First-principles data

BaNiF4 (barium nickel tetrafluoride) [Cmc21, no. 36] | HSE06+D3 | a-axis lattice constant 4.137 angstrom | unit-cell edge length b 14.456 angstrom | c 5.788 angstrom [experimental value: a = 4.159, b = 14.492, c = 5.808 Å (296 K, diffraction, on the paper's own axes)]
cotunnite-type plumbous bromide | r²SCAN-L | a-axis lattice constant 8.117 angstrom | unit-cell edge length b 4.758 angstrom | c 9.764 angstrom [experimental value: a = 8.059, b = 4.732, c = 9.54 Å (diffraction, on the paper's own axes)]
alpha-Zn2BaAs2 [Pnma, no. 62] | r²SCAN-L | a-axis lattice constant 10.071 angstrom | unit-cell edge length b 4.267 angstrom | c 10.911 angstrom [experimental value: a = 10.01, b = 4.246, c = 10.91 Å (diffraction, on the paper's own axes)]
AlSb [F-43m] | r2SCAN | a-axis lattice constant 6.177 angstrom [experimental value: a = 6.136 Å (sphalerite, 298 K)]
In2Ag2GeSe6 [Cc, no. 9] | PBE+D3 | a-axis lattice constant 12.702 angstrom | unit-cell edge length b 7.498 angstrom | c 12.660 angstrom | lattice parameter β 110.05 degrees [experimental value: a = 12.692, b = 7.492, c = 12.644 Å (on the paper's own axes)]
phenakite (beryllium orthosilicate) | LDA | a-axis lattice constant 12.367 angstrom | c 8.168 angstrom [experimental value: a = 12.45, c = 8.23 Å (phenakite)]
NaCl-type dysprosium monoarsenide | LDA | a-axis lattice constant 5.674 angstrom [experimental value: a = 5.794 Å (NaCl type)]
pyrite-type nickel diselenide | LAK | a-axis lattice constant 6.209 angstrom [experimental value: a = 5.96 Å (pyrite)]
AlB2-type holmium diboride | PBE+D3 | a-axis lattice constant 3.252 angstrom | c 3.804 angstrom [experimental value: a = 3.283, c = 3.815 Å (polycrystal, powder X-ray diffraction)]
CsLu7S11 [Cmce] | HSE06 | a-axis lattice constant 15.384 angstrom | unit-cell edge length b 13.424 angstrom | c 18.865 angstrom [experimental value: a = 15.228, b = 13.357, c = 18.777 Å (293 K, diffraction, on the paper's own axes)]
Ba4Ag3Ge20 [Pm-3n] | PBE | a-axis lattice constant 11.000 angstrom [experimental value: a = 10.847 Å (clathrate type I, 298 K)]
alpha-hafnium metal | rVV10 | a-axis lattice constant 3.211 angstrom | c 5.080 angstrom [experimental value: a = 3.195, c = 5.051 Å (α, hP2, 298 K)]
hexagonal Laves phase Mg2Ca | r2SCAN | a-axis lattice constant 6.247 angstrom | c 10.040 angstrom [experimental value: a = 6.23, c = 10.12 Å (hexagonal, phase in as-cast multiphase Mg-Ca-Mn-Zr-Y alloy, XRD)]
tetragonal Heusler SnFeRh2 | optB86b-vdW | a-axis lattice constant 4.113 angstrom | c 7.049 angstrom [experimental value: a = 4.15, c = 6.91 Å]
BiPdLa [F-43m, no. 216] | PBE+D3 | a-axis lattice constant 6.862 angstrom [experimental value: a = 6.82 Å]
type-I clathrate Au3Ba4Ge20 | PBE0 | a-axis lattice constant 10.839 angstrom [experimental value: a = 10.797 Å (clathrate type I, 298 K)]
Lu5Ge3 [P63/mcm, no. 193] | rev-vdW-DF2 | a-axis lattice constant 8.233 angstrom | c 6.159 angstrom [experimental value: a = 8.24, c = 6.17 Å (hexagonal)]
CuAl2-type dimanganese boride | HSE06 | a-axis lattice constant 5.383 angstrom | c 4.684 angstrom [experimental value: a = 5.149, c = 4.209 Å (tetragonal)]
tetragonal Na3SbS4 [P-421c] | optB88-vdW | a-axis lattice constant 7.128 angstrom | c 7.293 angstrom [experimental value: a = 7.145, c = 7.277 Å (tetragonal)]
Cd3As2 [I41/acd] | r²SCAN+D3 | a-axis lattice constant 12.635 angstrom | c 25.485 angstrom [experimental value: a = 12.67, c = 25.48 Å (α, body-centered tetragonal, single crystal, X-ray Weissenberg photographs)]
B2 RuHf [Pm-3m, no. 221] | SCAN | a-axis lattice constant 3.209 angstrom [experimental value: a = 3.225 Å (diffraction)]
C40 chromium disilicide | LAK | a-axis lattice constant 4.386 angstrom | c 6.335 angstrom [experimental value: a = 4.42 Å (γ hP9)]
demicheleite-(Br) (bismuth thiobromide) | LAK | a-axis lattice constant 8.511 angstrom | unit-cell edge length b 4.173 angstrom | c 10.131 angstrom [experimental value: a = 8.02, b = 4.01, c = 9.7 Å (diffraction, on the paper's own axes)]
karrooite (magnesium dititanate) | BLYP | a-axis lattice constant 3.766 angstrom | unit-cell edge length b 9.889 angstrom | c 10.226 angstrom [experimental value: a = 3.739, b = 9.719, c = 10.016 Å (powder XRD, on the paper's own axes)]